Calculated properties

crystal; symmetry; experiment; theory; remark; result
RbY(TeO3)2; Pnma; volume 17.90 Å³/atom (298 K, diffraction); DFT-PBE; -; volume per atom 19.5 Å³ per atom
AlB2-type MnB2; P6/mmm; ordered moment 2.6 μB (powder, for Mn, neutron diffraction); DFT-PBE; -; local spin moment on Mn 2.22 Bohr magnetons
Ti2AlC MAX phase; P63/mmc; shear modulus 118.8 GPa (polycrystal, 298 K, resonant ultrasound spectroscopy), Young's modulus 277.6 GPa (polycrystal, 298 K, resonant ultrasound spectroscopy), Poisson's ratio 0.19; BEEF-vdW; -; "orientation-averaged shear modulus G 115 GPa; aggregate Young's modulus 271 GPa; isotropic transverse contraction ratio 0.176; elastic tensor component C11 304 GPa; elastic tensor component C12 62.6 GPa; elastic tensor component C13 62.1 GPa"
fluorite-type H2La; -; -; DFT-r2SCAN; -; net spin moment 0.00 Bohr magnetons per atom
antifluorite K2Se; #225; formation enthalpy -375 kJ/mol (cubic); DFT (LDA); -; formation energy from the elements -1.14 eV/atom
tetragonal Si3V5; -; -; vdW-DF3-opt2; -; local spin moment on V 0.00 Bohr magnetons
B2 IrZr; -; a = 3.318 Å (B2); DFT-r2SCAN; -; unit cell dimension a 3.292 Å
Ca3Cr2O12Si3; #230; volume 10.79 Å³/atom (diffraction); revTPSS; -; volume per atom 10.9 Å³ per atom
N2O6Sr; #205; electronic permittivity 2.46; revPBE+D3; -; ε_inf 2.49
In2O16Rb2Te6; #2; -; B3LYP; -; calculated lowest direct bandgap 4.76 eV
monoclinic CuMnO2; -; -; BLYP; -; calculated Eg 0.85 eV
scheelite-type MoO4Pb; -; bulk modulus 64 GPa (scheelite, 298 K, isothermal, K' fixed at 4, high-pressure X-ray diffraction); revPBE+D3; D3 may have made this false; B0 47 GPa